First-principles data

When Cs2NpPuSe4 (P2/m, no. 10) is calculated with r2SCAN+rVV10, the mean Cs Bader volume is 38.0 Å3, the mean Np Bader volume is 22.6 Å3, the mean Pu Bader volume is 22.2 Å3 and the mean Se Bader volume is 37.4 Å3.

When ScMgAg4 (Cmmm, no. 65) is calculated with DFT-r2SCAN, the elastic stiffness C44 is 41.8 GPa, the elastic stiffness C55 is 5.4 GPa and the elastic stiffness C66 is 40.2 GPa.

As measured, C4H4CuN2O4Re (P21/c) has a volume of 12.24 Å³/atom (193 K, diffraction). When C4H4CuN2O4Re (P21/c) is calculated with r2SCAN+rVV10, the average volume per atom is 11.5 Å3/atom.

We ran DFT-r2SCAN on V12Ge3As (Pmmm, no. 47) and found that its average volume per atom is 13.2 Å3/atom.

We ran DFT-r2SCAN on Ta4NbB6 (Cmmm, no. 65) and found that its V_zz at the Nb nucleus is 4.96 ×10²¹ V/m², its η_Q(Nb) is 0.92, its unsigned quadrupole coupling constant (QCC) of Nb is 38.4 MHz and its highest zero-field quadrupole resonance frequency of the Nb nuclei is 5.94 MHz.

When TlCu2TaS4 (Ama2, no. 40) is calculated with DFT-r2SCAN, the formation energy per atom is -0.76 eV/atom.

We ran r2SCAN+rVV10 shifted to the HSE06 gap on CsCdAlCl6 (P312, no. 149) and found that its static refractive index n(0) is 1.66, its high-frequency dielectric constant is 2.75, its refractive index at 589 nm is 1.68, its long-wavelength birefringence is 0.014, its refractive-index anisotropy at 589 nm is 0.016 and its Abbe number (ν_d) is 45.

We ran DFT-r2SCAN on Pd8AuP2 (C2/m) and found that its mean Pd Bader volume is 15.6 Å3, its mean Au Bader volume is 18.6 Å3 and its mean P Bader volume is 11.7 Å3.

When LiCaGaP2 (C2/m, no. 12) is calculated with r2SCAN shifted to the HSE06 gap, the index of refraction at 589 nm along a principal axis tilted 17° from a is 3.18, the index of refraction for b-polarized light (589 nm) is 3.21 and the principal refractive index at 589 nm (axis inclined 21° to c) is 3.34.

We ran r2SCAN+rVV10 on Ba2Cu2S3 (C2/m, no. 12) and found that its average volume per atom is 25.4 Å3/atom.

We ran DFT-r2SCAN on NiAs-type chromium monoselenide (P6_3/mmc, no. 194) and found that its absorptive part of the interband relative permittivity at 3 eV is 2.8 and its absorptive part of the interband relative permittivity at 5 eV is 9.3.

When TiSi2 (titanium disilicide) (Pnma, no. 62) is calculated with DFT-r2SCAN, the Ti-3d N(E_F) per eV per Ti atom is 0.34 and the Si-3p N(E_F) per eV per Si atom is 0.047.

When Ti6ZnTe2 (P-62m, no. 189) is calculated with DFT-r2SCAN, the width of the photon-energy range with hyperbolic dispersion is 0.00 eV and the absorptive part ε_2 of the interband dielectric function averaged from 800 to 2500 nm is 44.

When Ca5Pt2In (I4/mcm, no. 140) is calculated with DFT-r2SCAN, the Pt–Pt nearest-neighbor distance is 2.79 Å, the d_NN(Ca–Pt) is 2.98 Å and the d_NN(Ca–In) is 3.36 Å.

We ran r2SCAN+U shifted to the HSE06 gap on CaNiO(AsO4) (P212121) and found that its calculated absorption onset energy minus bandgap is 0.36 eV, its energy at which direct absorption first reaches 10 per micrometre is 2.90 eV, its absorption coefficient at 589 nm from direct transitions is 0.00 per μm and its ideal PCE at 0.5 μm absorber thickness (direct transitions only) is 14.4 %.

We ran DFT-r2SCAN on Ca3AgSn3 (C2/m, no. 12) and found that its bare plasma frequency ω_pl is 2.50 eV, its root-mean-square Fermi velocity is 5.25 ×10⁵ m/s, its figure of merit ρ_0λ is 43.5 ×10⁻¹⁶ Ω m², its lowest plasma frequency ω_p is 1.37 eV, its ω_p,max is 3.42 eV and its product of resistivity and electron mean free path along the most favourable axis is 25.2 ×10⁻¹⁶ Ω m².